Task: estimate the PBEsol result for an ultrathin sheet of ReMoS4 (-0.5% uniaxial strain along the shortest lattice vector).
Answer: density of states within about 0.2 eV of the Fermi level 0.476 states/eV per atom, energy relative to the unstrained cell 0.231 meV/atom and uniaxial stress, positive in tension -0.556 N/m

Q: What does PBEsol give for double perovskite TiLa2MgO6 (+1.6% strain along [100], no Poisson relaxation)?
A: The energy relative to the unstrained cell is 2.515 meV/atom and the uniaxial stress, positive in tension is 4.581 GPa.

Q: What does MACE-MPA-0 (machine-learned potential) give for Hf2CaSrO6 (space group P4/mmm, no. 123)?
A: The bulk modulus is 167 GPa.

Task: estimate the PBE result for NbTiSi2 (space group Immm, no. 71) (biaxially strained by +1% in the (001) plane).
Answer: theoretical band gap 0.0 eV

Q: What does PBE+D3(BJ) give for Bi4Te2Se (space group R-3m, no. 166) (-0.8% [1-100] uniaxial strain)?
A: The mean transverse strain is 0.276 %.

As measured, BP (F-43m) has a shear modulus of 136 GPa and a Young's modulus of 324 GPa.
Task: estimate the rVV10 result for BP (space group P63/mmc).
Answer: shear modulus (Hill average) 45.41 GPa, Young's modulus (Hill average) 111.7 GPa, elastic constant C11 388.1 GPa, elastic constant C12 102.3 GPa, elastic constant C13 -0.50 GPa and elastic constant C33 29.38 GPa

In the lab, unstrained SiC (P3m1) shows a volume of 10.33 Å³/atom (diffraction).
Q: What does CHGNet 0.3.0 (machine-learned potential) give for 39R-SiC (space group R3m) (+0.75% uniaxial strain along [0001])?
A: The volume is 11 Å³/atom.

As measured, PbO (litharge (α, tetragonal), P4/nmm) has a band gap of 1.9 eV.
Q: What does vdW-DF-cx give for PbO (space group Fm-3m, no. 225)?
A: The theoretical band gap is 0.0 eV.

Task: estimate the GFN1-xTB (tight binding) result for GaB4N5 (space group R3m, no. 160).
Answer: mean electron effective mass 2.87 m_e

Task: estimate the PBE result for Bi2PtIn2 (space group C2/c, no. 15) (biaxially strained by +2.4% in the (001) plane).
Answer: volume 27 Å³/atom

Task: estimate the PBE result for Zr3Hf2S7Se3 (space group P3m1, no. 156) (biaxially strained by -3% in the (0001) plane).
Answer: theoretical band gap 0.0 eV

Task: estimate the LDA result for MoPF (space group P-6m2, no. 187).
Answer: density of states within about 0.2 eV of the Fermi level 0.881 states/eV per atom, spin polarisation near the Fermi level 25.49 % and largest spin moment on one atom 0.365 μB

Task: estimate the PBEsol result for CoFe (space group Cmmm) (-0.5% uniaxial strain along [001]).
Answer: spin polarisation near the Fermi level -64.36 % and uniaxial stress, positive in tension -1.281 GPa

Task: estimate the LDA result for Ga2Ag2SeS3 (space group P1, no. 1) (P1 ordering, 58% unlike pairs) (remark: doubtful: it includes the strain energy of another functional's geometry).
Answer: energy relative to the C2 order 72.59 meV/atom

Q: What does MS2 give for Ta4BC (space group I422)?
A: The theoretical band gap is 0.0 eV.

In the lab, unstrained TiO2 (P42/mnm) shows a volume of 10.39 Å³/atom (300 K, diffraction).
Q: What does Buckingham (force field) give for rutile (TiO2) (biaxially strained by +0.75% in the (001) plane)?
A: The volume is 10 Å³/atom.

Task: estimate the SevenNet-0 (machine-learned potential) result for Cd6SeS2Te3 (space group P31m).
Answer: volume 32 Å³/atom

Q: What does PBEsol give for TiWO4 (space group Cmmm, no. 65)?
A: The volume is 11 Å³/atom.

Task: estimate the PBE+D3(BJ) result for SiO2 (space group I-42d, no. 122) (under 8 GPa).
Answer: enthalpy relative to the Ibam structure -326.5 meV/atom

Experimentally, unstrained BiTlS2 (R-3m) has a band gap of 0.4 eV.
Q: What does HSE06@PBE give for BiTlS2 (space group R-3m, no. 166) (+1.5% biaxial (0001) strain at constant perpendicular cell length)?
A: The theoretical band gap is 0.9 eV.

Experiment gives unstrained Si2N2O (sinoite, Cmc21) a refractive index of 1.74 (at 589 nm, least principal value).
Q: What does LDA give for Si2N2O (space group Cmc2_1, no. 36) (+1.2% [100] uniaxial strain)?
A: The lowest optical phonon at the zone centre (negative if imaginary) is 179.3 cm⁻¹, the mean electronic relative permittivity is 3.370 and the long-wavelength refractive index (mean over directions) is 1.836.

Task: estimate the HSE06 result for CaZnO2 (space group R-3m).
Answer: theoretical band gap 3.9 eV

Q: What does PBEsol give for TiSiC2 (space group P63mc)?
A: The density is 3.583 g/cm³, the mean distance to the nearest neighbour is 1.929 Å, the lattice constant a is 3.170 Å, the lattice constant c is 10.65 Å and the mean distance from the Ti site to its 4 nearest neighbours is 2.010 Å.

Q: What does PET-OMat-S (machine-learned potential) give for RuNi (space group P4/mmm, no. 123)?
A: The lowest optical phonon at the zone centre (negative if imaginary) is 180.3 cm⁻¹.